Computed values

Formula  Space group  System  Theory  Remark  Result  observed
NbCu3Te2S2  Cmm2  lattice parameters set to Cu3NbSe2S2 values  r2SCAN  -  hole conductivity effective mass (directional harmonic mean) 0.410 m_e  -
MoWP2Cl2  P-6m2  at 6 GPa  PBE+D3(BJ)  -  (V − V_0)/V_0 -7.090 %  -
Ti3Bi  P63/mmc  +1% biaxial strain in the (0001) plane  PBE  -  out-of-plane strain normal to (0001) -0.831 %  -
InYN2  Cm  +3.6% (010) biaxial strain  PBEsol  doubtful  ΔE vs. the undeformed cell 34.94 meV/atom  -
Mo2ZrO8  P-3m1  -  PBE+D3(BJ)  without LO-TO splitting  maximum zone-center phonon frequency (no LO-TO splitting) 986 cm⁻¹  -
Zn2Cd3BeS6  P3m1  -  PBEsol  -  cell volume per atom 21.1 Å3/atom  -
Nd2O2Se  P-3m1  +2% (0001) biaxial strain  PBE  -  out-of-plane strain normal to (0001) -1.127 %  -
GeHf3O8  Pmmm  -  rSCAN  -  theoretical bandgap energy 2.16 eV  -
Ti3HfSi8  C222  -2.4% (001) biaxial strain  PBE  -  distance from Si to its farthest first-shell neighbor 3.297 Å; out-of-plane strain normal to (001) 0.601 %  -
SnGe3Te4  Cm  -  r2SCAN  -  d_min(Ge–first shell) 2.802 Å; distance from Ge to its farthest first-shell neighbor 3.353 Å  -
Al3PAs2  Cmc21  under uniaxial strain of +3% in the [010] direction  PBEsol  -  lowest q = 0 optical phonon frequency ν_opt (minus sign if imaginary) 73.62 cm⁻¹; direction-averaged optical dielectric constant 9.242; directionally averaged long-wavelength refractive index 3.040  -
Mo2Se3Te  P3m1  P3m1 ordered phase, 15% dissimilar pairs  PET-OMat-S+D3(BJ) (machine-learned potential)  -  energy relative to the P3m1 ordering with 6% unlike pairs 0.202 meV/atom  -
NbMoN2  P4/mmm  -  MACE-MPA-0 (machine-learned potential)  -  cell volume per atom 10.8 Å3/atom  -
Pb2TiRuO6  P4/mmm  -  r2SCAN  doubtful  cell volume per atom 12.3 Å3/atom  -
hcp Ir  -  -  SevenNet-l3i5 (machine-learned potential)  -  bulk elastic modulus 347 GPa  Ir (fcc, Fm-3m): bulk modulus 383 GPa (powder, 300 K, diamond-anvil cell x-ray diffraction)
GaAl2N3  P3m1  +1.5% biaxial strain in the (10-10) plane  PBE  doubtful  hole conductivity effective mass (directional harmonic mean) 0.545 m_e  -